Nd3Fe3Sb7 (P6_3/m, hexagonal) was studied in PBE, where its lattice parameter a equals 13.30 Å and its unit cell dimension c equals 4.208 Å. In experiments on Nd3Fe3Sb7 (P63/m), a = 13.18, c = 4.184 Å (293 K).
Within PBE+U, Na10EuPb12 (I-43m, cubic) is found to have a lattice parameter a of 11.59 Å.